crystal	space group	system	method	remark	result	expt.
tetragonal VMn2Ge	P4/mmm	+2.4% biaxial strain in the (100) plane, other dimensions held	GGA-PBEsol	-	mean distance to the nearest neighbour 2.491 Å; shortest distance from Ge to its first shell of neighbours 2.491 Å; longest distance from Ge to its first shell of neighbours 2.529 Å	-
monoclinic SrW2S6	C2/m	-	GGA-PBEsol	-	onset of strong absorption (10 per μm) 0.965 eV; reflectance at 589 nm 32.82 %; refractive index at 589 nm 3.025; extinction coefficient at 589 nm 1.345; refractive index at 193 nm 1.739; extinction coefficient at 193 nm 1.792	-
Sc3GaSe3S3	R3	-	PBE0	-	calculated band gap 2.37 eV	-
trigonal Pb7Bi2	P-31m	-	MVS	doubtful: the k-mesh, or the interpolation on it, may be too coarse	density of states within about 0.2 eV of the Fermi level 0.593 states/eV per atom	-
monoclinic La8Cu2Ag	C2/m	-	r²SCAN	-	density of states within about 0.4 eV of the Fermi level 1.010 states/eV per atom	-
tetragonal ordered Sr0.5Ca0.5TiO3	I-42m	-	GGA-PBEsol	-	calculated smallest direct gap 2.208 eV	-
51R-SiC	-	+2.4% uniaxial strain along [0001]	MACE-MPA-0+D3(BJ) (machine-learned potential)	-	volume 10.6 Å³/atom	unstrained SiC (51-layer polytype, R3m): volume = 10.34 Å³/atom (diffraction)
orthorhombic SrNiGa2	Cmcm	-	SevenNet-l3i5 (machine-learned potential)	-	lowest optical phonon at the zone centre (negative if imaginary) 41.99 cm⁻¹	-
trigonal Mg5HgS4Te2	P3m1	-	WC	-	volume 26.3 Å³/atom	-
monoclinic KCN5O2	Cc	-	SevenNet-0 (machine-learned potential)	-	formation energy -0.21 eV/atom	-
1T-SiTe2	P-3m1	-1.2% uniaxial strain along [1-100]	LDA	-	volume 26.0 Å³/atom	-
Co2Ni12CuAg	Cmmm	-	SevenNet-0 (machine-learned potential)	without LO-TO splitting	highest zone-center phonon frequency 275 cm-1	-